1. MnZnTe2 [P-3m1], (10-10) surface, 3.6 Å film: MACE-MPA-0 (machine-learned potential) E_surf 0.28 J/m^2
2. ordered Ta0.5Nb0.5N [P-6]: PET-OMAD-S (machine-learned potential) formation energy -1.31 eV per atom
3. HfZrSeTe3 [P3m1], Sb substituting for Te (site 2 of 6), 1 in 18: DFT-LDA (remark: doubtful: it includes the strain energy of another functional's geometry) ΔE_sub 1.28 eV
4. ordered In0.5Ga0.5S0.5Se0.5 [R3m]: PBE+D3(BJ) (remark: without LO-TO splitting) top zone-centre optical mode 301 cm^-1
5. LiNS3 [R-3c]: DFT-LDA DOS near EF (about ±0.4 eV) 0.200 states/eV per atom
6. InGa5P5As [P3m1], Ti_{Ga} defect (site 4 of 5), doped with 5% titanium: DFT (PBE) net spin magnetization integrated over the cell 1 Bohr magnetons, largest on-site spin moment 0.642 Bohr magnetons
7. ordered In0.6Al0.4P [Imm2]: PET-MAD-S 1.6 (machine-learned potential) compression modulus 70 GPa
8. NiAl6 [R-3m], (11-20) slab, 5.6 Å thick layer: DFT (PBEsol) DOS near EF (about ±0.2 eV) 0.408 states/eV per atom
9. monoclinic Ga2S3 [Cc], Li_{i}^{0} defect, 30-atom supercell, Ga-rich conditions: PW91 (remark: doubtful: it includes the strain energy of another functional's geometry) ΔEf -0.79 eV
10. MgBe3O4 [P3m1], (11-20) surface, 5.7 Å film: DFT (PBE) E_surf 0.60 J/m^2
11. CdZn2SSe2 [Cm]: Stillinger-Weber (force field) lowest optical-branch frequency at the BZ center (negative for an imaginary mode) 93.34 cm^-1
12. anatase-type ZrO2, (100) slab, 10.1 Å thick layer: HSE06@PBE calculated E_gap 5.67 eV; vs measured: bulk ZrO2 (phase not stated): band gap = 5.8 eV (indirect)
13. MgMnTe2 [P3m1], neutral Mn-on-Mg antisite (site 3 of 3), 36-atom cell: DFT (PBEsol) net spin magnetization integrated over the cell 50 Bohr magnetons, largest on-site spin moment 4.322 Bohr magnetons
14. cubic PdSe2, (110) slab, 6.6 Å thick layer: DFT (PBE) average nearest-neighbor distance 2.434 angstrom, film thickness measured between the outermost atomic centers 6.394 angstrom, minimum nearest-neighbour distance 2.380 angstrom
15. cubic perovskite CsCaF3 [Pm-3m]: DFT (PBEsol) calculated largest spacing between adjacent energy levels near the Fermi level 7.056 eV, calculated E_LUMO − E_HOMO 7.056 eV
16. SnWO5 [Pmc21], Al_{Sn} defect, 1 in every 4 substituted: DFT (PBEsol) ΔE_sub -1.82 eV
17. MgCuO2 [P21/m], Ga_{Cu} defect (site 2 of 2), 1 in every 8 substituted: DFT (r2SCAN) a-axis lattice constant 7.432 angstrom, b 2.872 angstrom, unit-cell edge length c 7.496 angstrom, mean dopant–neighbour distance over the 4 closest atoms 1.941 angstrom, volumetric strain based on volume per atom 0.595 %
18. Pd3Cu [I4/mmm], Pd_{Cu}^{0} defect, 32-atom supercell: DFT-LDA (remark: doubtful) DOS near EF (about ±0.4 eV) 1.102 states/eV per atom
19. ordered NiSi0.5Ge0.5 [Pmc21], (010) slab, 17.0 Å thick layer: DFT (PBEsol) DOS near EF (about ±0.2 eV) 0.424 states/eV per atom
20. Ir2Co3 [C2/m]: DFT (PBEsol) average volume per atom 12.2 Å3/atom
21. LiAlH4 [P-43m], (110) slab, 8.5 Å thick layer: AM05 ionization potential (IP) 6.39 eV
22. MoPBr [R3m]: PBE+D3(BJ) average volume per atom 18.2 Å3/atom
23. ordered CdS0.5Se0.5 [P3m1], (11-20) slab, 4.3 Å thick layer: HSEsol CBM depth below vacuum 3.56 eV
24. CoCu2 [P-3m1]: MEAM (force field) (remark: without LO-TO splitting) top zone-centre optical mode 217 cm^-1
25. Si2GeSn [P-4m2], neutral Si-on-Sn antisite, 32-atom cell, from the pure elements: DFT (PBEsol) ΔEf -0.27 eV
26. Ga2B2N2SbAs [Pm]: DFT-LDA (remark: doubtful: it includes the strain energy of another functional's geometry) mixing energy relative to GaBNAs and GaBNSb in the Pmn21 structure 24.98 meV atom⁻¹
27. chalcopyrite CuGaSe2, (110) slab, 4.0 Å thick layer: PET-MAD-S 1.6+D3(BJ) (machine-learned potential) E_surf 0.51 J/m^2
28. NiFe [P4/nmm]: DFT (PBE) DOS near EF (about ±0.2 eV) 0.901 states/eV per atom, average Fermi velocity 3.077 10⁵ m/s, largest on-site spin moment 2.544 Bohr magnetons; vs measured: Fe0.5Ni0.5 (alloy, Fm-3m): ordered moment = 2.54 μB (single crystal, for Fe, 300 K, disordered, neutron scattering)
29. Co2PtPdSi2 [P-4m2], Au_{Pd} defect, 1 in every 4 substituted: DFT (PBE) ΔE_sub 0.87 eV
30. ZnSnSb2 [I-42d], (110) slab, 9.0 Å thick layer: DFT (PBE) E_surf 0.44 J/m^2
31. L12 Fe3Ga: DFT (PBE) a-axis lattice constant 3.663 angstrom, density 8.016 g/cm³, average nearest-neighbor distance 2.590 angstrom, minimum nearest-neighbour distance 2.590 angstrom; vs measured: a = 3.679 Å (diffraction)
32. ordered Sn0.25Ge0.375Si0.375 [P3m1], As_{Si} defect (next to 1 Ge and 3 Si), doped with 16.7% arsenic: DFT (PBEsol) a-axis lattice constant 4.144 angstrom, unit-cell edge length c 13.35 angstrom, mean dopant–neighbour distance over the 4 closest atoms 2.468 angstrom, volumetric strain based on volume per atom 1.450 %